First-principles data

| Compound | Space group | System | Functional | Mean atomic volume [Å³ per atom] | measured |
|---|---|---|---|---|---|
| Ti2PtPdGa2 | P-6m2 | at 12 GPa | PBEsol | 13.9 | - |
| CdZn3Te4 | R3m | +4.5% uniaxial strain along [11-20] | bond-order (force field) | 29.3 | - |
| delafossite YCuO2 | R-3m, no. 166 | - | WC | 15.1 | - |
| Nb3Mo3IrAl | R3, no. 146 | - | BEEF-vdW | 16.4 | - |
| Zn4S3Te | R3m | -3% uniaxial strain along [0001] | HSE06 | 21.7 | - |
| cubic Laves phase ZrCr2 | - | - | mBEEF | 14.5 | volume 15.65 Å³/atom (diffraction) |
| graphite (carbon) | P63/mmc, no. 194 | uniaxially strained by +1% along [1-100] | r2SCAN+rVV10 | 8.8 | unstrained C (P63/mmc): volume 8.82 Å³/atom (diffraction) |
| BaPtH4 | Immm, no. 71 | - | PBEsol | 13.6 | - |
| AlN (aluminum nitride) | Fm-3m, no. 225 | under biaxial strain of -2.4% in the (001) plane | r2SCAN | 8.0 | unstrained AlN (P63mc): volume 10.43 Å³/atom (diffraction) |
| CsHSe | P21/m, no. 11 | - | PBEsol | 32.4 | - |
| TaS | Cm | - | HSE06 | 16.2 | - |
| CdGe2O2Br2 | C2/m, no. 12 | - | r2SCAN+rVV10 | 20.6 | - |